First-principles data

formula	space group	case	theory	remark	atomic volume [Å³/atom]	experiment
BiPt₁₆P	C2/m	-	PBEsol	-	15.6	-
Tl3CdBi	P21/m	-	OFR2	-	28.3	-
antimony oxybromide (SbOBr)	P4/nmm	-	r2SCAN+D3(BJ)	-	19.7	-
C₉H₄BrN₃S₂	P2₁/c	-	SevenNet-l3i5+D3(BJ) (machine-learned potential)	doubtful: it relaxed to a cell whose proportions differ from the given one's by over 8%	12.5	volume = 13.59 Å³/atom (293 K, diffraction)
Li₅HCl₄	I4/mmm	uniaxial strain ∥ [110]: +1%	AM05	-	16.0	-
Bi₄CaSrBa₂Cu₄	C2/m	-	PBEsol	-	27.3	-
gamma-TiAl	P4/mmm	+0.75% uniaxial strain along [110]	EAM (force field)	-	17.4	-
Ni₃Co₃Fe	P6₃/m	-1.2% (0001) biaxial strain	EAM (force field)	-	10.9	-
Bi₃InAg₂	Amm2	+1% (001) biaxial strain	r2SCAN	-	26.8	-
sodium bismuth sulfide (NaBiS₂)	P4/mmm	-	PET-OMAD-S (machine-learned potential)	-	22.3	-
beta-CuCNS	R3m	-2% (101̄0) biaxial strain	r2SCAN	-	16.7	unstrained CuCNS (Pbca): volume = 16.53 Å³/atom (diffraction)
C₅H₈S₃	C2/c	-	rVV10	-	11.5	-
C₁₄H₈O₂	P2₁/c	-	rVV10	-	9.8	volume = 9.96 Å³/atom (diffraction)
Bi₃S₄	R3̄m	+0.8% (0001) biaxial strain	HSE06+D3(BJ)	-	24.9	-
V₅Hf	Cmmm	-	rev-vdW-DF2	-	14.6	-
In₄Cu₄Pb₃Mg₃	C2/m	C2/m chemical order, 100% hetero-pairs	PBEsol	-	20.7	-
RuIr₂Nb	Cmcm	-	MACE-MPA-0 (machine-learned potential)	-	15.0	-
AlMo₄GeC₂	P6̄m2	-	PET-OMat-S (machine-learned potential)	-	13.4	-
PtMn₂Sc₃Ge₃	Amm2	ISPIN = 1	PBEsol	-	15.5	-
Al₅Cu₂Ag₂Co	Cm	-	HSE03	-	15.0	-
Ni₂PdPt₂Co₃	Pmmm	uniaxial strain ∥ [001]: +1.2%	r2SCAN	-	12.7	-
AlGa₃N₃P	R3m	-	HSE06	-	13.1	-
La₄GeAsSe₂	Cmmm	-	r2SCAN	-	29.4	-
silicon disulfide (SiS₂)	P6₃22	-	r2SCAN+D3(BJ)	-	27.7	SiS2 (I-42d): volume = 21.34 Å³/atom (diffraction)
RuLa₂LiO₆	C2/m	-	PBEsol	-	11.8	RuLa2LiO6 (P21/c): volume = 12.20 Å³/atom (diffraction)
CoNi2Ga	P4/mmm	-2% biaxial strain in the (001) plane	TM	-	11.0	-
Al₇InAs₇Sb	Cm	-	PET-OMat-S (machine-learned potential)	-	25.0	-
Ag2ZnSiSSe3	Cm	Cm order with 67% unlike pairs	PET-OMAD-S (machine-learned potential)	-	22.6	-
wolframite indium niobate	-	uniaxial strain ∥ [100]: -1.6%	MACE-MPA-0 (machine-learned potential)	-	12.6	unstrained InNbO4 (P2/c): volume = 11.96 Å³/atom (diffraction)
Ti3Ni4	R-3	at 9 GPa	MEAM (force field)	-	12.4	Ti3Ni4 (R-3) at ambient pressure: volume = 13.23 Å³/atom (diffraction)
PtMo2Si2	C2/m	-	r2SCAN	-	14.6	-
CoRuMo	P6₃/mmc	uniaxial strain ∥ [11̄00]: +0.75%	vdW-DF2	-	14.2	-